First-principles data

* Ba2EuI4Cl2 in Cc: PBE atomic volume 46.7 Å³ per atom
* Hf₂N (dihafnium nitride) in P-3m1: r2SCAN atomic volume 15.5 Å³ per atom
* antiperovskite La3InN in Pm-3m: r2SCAN atomic volume 27.2 Å³ per atom; vs measured: volume 26.96 Å³/atom (diffraction)
* TiCoH₄ in I4₁/amd: r2SCAN atomic volume 6.5 Å³ per atom
* MnNb₂S₄ in Cc: r²SCAN+rVV10 atomic volume 17.6 Å³ per atom
* Hf₂WOs₃ in P6₃/mmc: PBE atomic volume 17.2 Å³ per atom
* VNiPt in Cmcm: r2SCAN atomic volume 12.9 Å³ per atom
* ZrTa2ReOs2 in P4/mmm: r2SCAN atomic volume 16.5 Å³ per atom